{"compound": "CdHg3Te4", "space_group": "I-42m", "system": "+1% biaxial strain in the (100) plane", "method": "Stillinger-Weber (force field)", "E(ε) − E(0) [meV atom⁻¹]": 1.071, "average in-plane normal stress (+ tensile, − compressive) [GPa]": 0.505}
{"compound": "TiS", "space_group": "P-6m2, no. 187", "method": "PBEsol", "unit-cell parameter a [angstrom]": 3.222, "unit-cell parameter c [angstrom]": 3.186, "volumetric mass density [g/cm³]": 4.635, "average nearest-neighbor distance [angstrom]": 2.449, "expt.": "a = 3.287, c = 3.21 Å (powder); TiS (P63/mmc): density 4.57 g/cm³ (x-ray)"}
{"compound": "NbAu", "space_group": "P4/mmm", "method": "PET-OMat-S (machine-learned potential)", "average volume per atom [Å³ per atom]": 17.7}
{"compound": "MnTiZr6", "space_group": "P-6m2", "method": "PBEsol", "formation energy per atom [eV per atom]": 0.10}
{"compound": "NiPt", "space_group": "Pmma, no. 51", "system": "9 GPa", "method": "TM", "magnetization M [μ_B/atom]": 0.54, "expt.": "NiPt (disordered, Fm-3m) at ambient pressure: saturation moment per atom 0.25 μB (disordered, vibrating sample magnetometer)"}
{"compound": "Mn₅FeC₂", "space_group": "Pmn2₁, no. 31", "system": "6 GPa", "method": "LAK", "near-Fermi-level density of states (DOS, window half-width ≈ 0.4 eV) [states/eV per atom]": 1.072}
{"compound": "SnSi₈C", "space_group": "R3m, no. 160", "method": "HSE06", "average volume per atom [Å³ per atom]": 19.3}
{"compound": "Pd₂Co₃Pt₂Ni", "space_group": "I-4m2, no. 119", "method": "r²SCAN", "near-Fermi-level density of states (DOS, window half-width ≈ 0.2 eV) [states/eV per atom]": 0.756, "spin polarization ratio near the Fermi energy [%]": -64.93, "maximum local spin moment [μ_B]": 2.242}
{"compound": "MnIr₈", "space_group": "I4/mmm, no. 139", "method": "PBEsol", "near-Fermi-level density of states (DOS, window half-width ≈ 0.2 eV) [states/eV per atom]": 0.857, "spin polarization ratio near the Fermi energy [%]": 4.21, "G_VRH [GPa]": 232.2, "isotropic Young's modulus in the Voigt–Reuss–Hill (VRH) scheme [GPa]": 572.0, "elastic stiffness constant C11 [GPa]": 692.7, "elastic stiffness constant C12 [GPa]": 138.8}
{"compound": "Mn₂IrAl₂B₂", "space_group": "Cmmm, no. 65", "method": "SevenNet-0 (machine-learned potential)", "remark": "doubtful: it relaxed to a cell whose proportions differ from the given one's by over 8%", "frequency of the lowest Γ-point optical mode (negative values denote imaginary frequencies) [cm^-1]": -46.98}
{"compound": "PdNiCuSn", "space_group": "Pmmm, no. 47", "system": "+2.4% [001]/[010] shear strain", "method": "HSE06", "calculated bandgap energy [eV]": 0.00}
{"compound": "Nb3Au2", "space_group": "I4/mmm", "system": "+0.5% biaxial strain in the (001) plane", "method": "TM", "near-Fermi-level density of states (DOS, window half-width ≈ 0.2 eV) [states/eV per atom]": 0.673}
{"compound": "HgZn3S2Se2", "space_group": "R3m", "method": "PBEsol+D3(BJ)", "remark": "doubtful: the gap is so narrow that the bands may be crossed or inverted", "calculated min. direct gap [eV]": 0.059}
{"compound": "BaSr3Ca4Bi4S2", "space_group": "Amm2", "method": "PBEsol", "average volume per atom [Å³ per atom]": 33.6}
{"compound": "NaCl-type NpP", "method": "OFR2", "magnetization M [μ_B/atom]": 1.85}
{"compound": "Rb₂CdPbTe₄", "space_group": "I-42m, no. 121", "method": "mBJ", "calculated bandgap energy [eV]": 0.54}